Computed values

With HSE06 hybrid DFT, we obtain for SrCaAl₄O₈ [F-43m] a theoretical Eg^dir of 5.795 eV.
With HSE06 hybrid DFT, we obtain for CaY₂Cu₂Au [I4mm] a theoretical VBM–CBM gap of 0.00 eV.
With PET-MAD-S 1.6 (machine-learned potential), we obtain for Ca₂ThS₄ [Cmmm] (-4.5% uniaxial strain along [001], other dimensions held) a strain energy per atom of 21.34 meV/atom and a σ_uniaxial (tensile > 0) of -5.721 GPa.
With DFT (PBEsol), we obtain for lutetium niobate [C2/m] a volume per atom of 14.6 Å³/atom.
With r²SCAN+D3(BJ)+SOC, we obtain for TiVTa₂C₄ [P2/m] a volume per atom of 10.2 Å³/atom.
Calculations on Cs₂LiRhF₆ [P-3m1] with DSH yield a theoretical VBM–CBM gap of 8.95 eV.
In experiments on CaMoO4 (I41/a), the band gap is 4.5 eV (tetragonal scheelite, single crystal, optical absorption). Calculations on scheelite-type CaMoO4 [I41/a] with HSE06 hybrid DFT yield a theoretical VBM–CBM gap of 5.07 eV.
With optB88-vdW, we obtain for Rb3AgTe [P63/m] (on the lattice of Cs3AgTe) a theoretical VBM–CBM gap of 0.00 eV.
With AM05, we obtain for RbPCl₃F [P1] an enthalpy of formation of -1.48 eV atom⁻¹.
With AM05, we obtain for SrPtCuZn [R3m] (remark: doubtful: it includes the strain energy of another functional's geometry) an enthalpy of formation of -0.42 eV atom⁻¹.
Calculations on CaLa₂SnN [P4/mmm] with SCAN+rVV10 yield a volume per atom of 25.3 Å³/atom.
With B3PW91, we obtain for KNa2ZnH5 [Immm] (-1% biaxial strain in the (001) plane) a theoretical VBM–CBM gap of 2.32 eV.
With r2SCAN meta-GGA, we obtain for CsRbK₂I₄ [P2/m] (at 4 GPa) (remark: without LO-TO splitting) a highest phonon wavenumber at q = 0 (without LO–TO splitting) of 165 cm-1.
Calculations on WPt₃In₂ [P4/mmm] with AM05 yield a density of states within about 0.2 eV of the Fermi energy of 0.564 states/eV per atom.
Calculations on Sr2STe [R-3m] with rMS-RPBEl yield a theoretical Eg^dir of 2.759 eV.
With r²SCAN-L, we obtain for Y₂Ru₂Zn [Immm] a theoretical VBM–CBM gap of 0.00 eV.
Calculations on Mn₂RuAl₃ [P4/mmm] with r²SCAN+rVV10 yield a volume per atom of 13.5 Å³/atom.
Calculations on HfAuIn [F-43m] with DFT (PBEsol) (remark: doubtful) yield a static relative permittivity of 24.6.
With DFT (PBEsol), we obtain for Ga₄AlBN₆ [R3] (-2% uniaxial strain along [0001]) a wavenumber of the lowest-lying optical phonon at the Brillouin zone centre (negative if imaginary) of 161.1 cm-1, a ⟨ε∞⟩ of 5.547, an orientationally averaged refractive index in the long-wavelength limit of 2.355 and a Δn (ne − no) of 0.041.
With PET-MAD-S 1.6 (machine-learned potential), we obtain for CdGaSn₂ [P4/mmm] a wavenumber of the lowest-lying optical phonon at the Brillouin zone centre (negative if imaginary) of 20.34 cm-1.
With HSE06 hybrid DFT, we obtain for HfCoV₂Ge₂ [I4mm] a volume per atom of 15.0 Å³/atom.
With HSE06 hybrid DFT, we obtain for La3LuCo4Si4 [I4mm] an enthalpy of formation of -0.60 eV atom⁻¹.
Calculations on CsIrS₂ [P-3m1] with DD-r²SCANH yield a theoretical Eg^dir of 2.572 eV.
As measured, Mg3BN3 (P63/mmc) at ambient pressure has a volume of 12.46 Å³/atom (diffraction). With HSE06 hybrid DFT, we obtain for magnesium boron nitride [P6₃/mmc] (at 4 GPa) a volume per atom of 11.9 Å³/atom.